formula & space group & case & functional & remark & theoretical smallest direct gap [eV] & measured \\
\hline
V₂O₅ & P1̄ & uniaxial strain ε = -2% along [100] & HSE06+D3(BJ) & doubtful: the step to a band edge, which was taken from another method's bands, may not hold here & 3.621 & unstrained V2O5 (Pmmn): smallest direct gap 2.3 eV (powder, diffuse reflectance) \\